Simulation summary

According to SevenNet-l3i5 (machine-learned potential), MgCuZn4O6 (space group P3) has a lowest optical phonon at the zone centre (negative if imaginary) of 80.87 cm⁻¹.
According to r2SCAN, Mn3Pt5 (space group No. 123) (remark: not the ground state) has an elastic constant C13 of 163.0 GPa, an elastic constant C33 of 249.3 GPa, an elastic constant C44 of 90.82 GPa, a largest spin moment on one atom of 4.130 μB, a Poisson's ratio (Hill average) of 0.334 and a longitudinal speed of sound in a polycrystal of 4.302 km/s.
At the rev-vdW-DF2 level, GaSCl (space group No. 38) (+0.75% biaxial strain parallel to (001)) shows a mean electron effective mass of 0.31 electron masses.
According to MACE-MPA-0 (machine-learned potential), K4CdCl6 (space group No. 167) (+3% biaxial strain parallel to (0001)) has a volume of 32 Å³ per atom. In experiments on unstrained K4CdCl6 (R-3c), the volume is 27.64 Å³/atom (diffraction).